Computed values

Crystal  Space group  Case  Functional  Remark  Highest optical phonon frequency at Γ [cm^-1]  experimental value
Mg2HfZn3  P4/mmm  -  PET-MAD-S 1.6 (machine-learned potential)  without LO-TO splitting  243  -
cubic ReO3  Pm-3m  at 6 GPa  HSEsol  without LO-TO splitting  782  -
Au3Sn6BiSb2  C2/m  [001] axis strained uniaxially by +0.75%  PET-OMat-S (machine-learned potential)  without LO-TO splitting  119  -
Al4PAsSb2  Pmm2  -  r²SCAN  without LO-TO splitting  400  -
EuAg2Si2  I4/mmm  -  PBEsol  without LO-TO splitting  450  -
SeO2  P42/mbc  (001) biaxial strain, ε = -1%  HSE06+D3(BJ)  without LO-TO splitting  973  -
BaCu2S2  I41/amd  (001) biaxial strain, ε = -3%  r2SCAN+D3(BJ)  without LO-TO splitting  399  -
Rb2LiOCl  P4/mmm  -  PBEsol  without LO-TO splitting  670  -
BaZnIn3  I4mm  -  HSE06  without LO-TO splitting  169  -
Be2Hg4Se5Te  P3m1  -  PET-OMAD-S (machine-learned potential)  without LO-TO splitting  518  -
ZnO  -  [1-100] axis strained uniaxially by +1%  rigid-ion Morse (force field)  without LO-TO splitting  656  unstrained ZnO (P63mc): highest zone-centre phonon 551.7 cm⁻¹ (single crystal, 10 K, inelastic neutron scattering)
MnFeAl2  Fm-3m  -  HSE12s  without LO-TO splitting  291  -
Hg4Se3S  Amm2  -4.5% uniaxial strain along [010]  Stillinger-Weber (force field)  without LO-TO splitting  345  -
Rb2HgBi  Cmcm  -  r²SCAN  without LO-TO splitting  95  -
HfVP  P-62m  -  PBEsol  without LO-TO splitting  427  -
MoSiSb  I4mm  -  PBEsol  without LO-TO splitting  309  -
Ge3Si11  R3m  [1-100] axis strained uniaxially by +1.6%  PBEsol  without LO-TO splitting  491  -
In3AlAs2Sb2  P3m1  -  r²SCAN  without LO-TO splitting  337  -
SrPdCuGe2  I-4m2  at 12 GPa  HSE06  without LO-TO splitting  254  -
SrBaSi  P42/mmc  -  SevenNet-0 (machine-learned potential)  without LO-TO splitting  179  -
Na3ClBr2  P-3m1  at 0.5 GPa  LDA  without LO-TO splitting  232  -
ZrSnPt3Se10  P3m1  at 6 GPa  r2SCAN+D3(BJ)  without LO-TO splitting  279  -
Sn3Pb2Si3  Amm2  at 3 GPa  PBEsol  without LO-TO splitting  416  -
NiCu4Sn  F-43m  -  HSEsol  without LO-TO splitting  364  -